Computed values

[evGW@r2SCAN] monoclinic Y₆ScInN₈ (P2/m, no. 10): strong-absorption onset (α = 10 μm⁻¹) = 2.012 eV, optical reflectance for 589 nm light = 29.56 %, 589 nm refractive index = 3.273, extinction coefficient at 589 nm = 0.570, 193 nm refractive index = 2.527, extinction coefficient at 193 nm = 1.276
[DFT (LDA)] TiCoSi (Pnma): electronic DOS in a window of about ±0.4 eV centered on the Fermi energy = 0.768 states/eV per atom
[DFT-PBEsol] BiSbO4 (Cmc21): θD from elastic constants = 389.5 K
[DFT-r2SCAN] NbCo2 (C2/m) (remark: doubtful: it relaxed to a cell whose proportions differ from the given one's by over 8%): electronic DOS in a window of about ±0.2 eV centered on the Fermi energy = 0.630 states/eV per atom, spin polarisation near the Fermi level = 7.15 %, VRH shear modulus G = 50.98 GPa, Hill-averaged Young's modulus = 140.4 GPa, maximum local spin moment = 1.684 μB, isotropic Poisson ratio (VRH) = 0.377; vs measured: NbCo2 (Fd-3m): Young's modulus 290 GPa (nanoindentation)
[rev-vdW-DF2] tetragonal SrMg₄Ge₃ (P4/mmm, no. 123): calculated Eg = 0.0 eV
[DFT-r2SCAN] Al2BN2Sb (P3m1) (remark: doubtful: it includes the strain energy of another functional's geometry): E_f = -0.6 eV atom⁻¹
[DFT-PBEsol] monoclinic TaNO (C2/m, no. 12), under +2.25% shear between [100] and [010] (remark: doubtful): orientationally averaged effective hole mass (harmonic average) = 1.057 m_e
[PET-OMAD-S (machine-learned potential)] triclinic MoPd₃Te₂Se₆ (P1, no. 1): V/N = 21 Å³/atom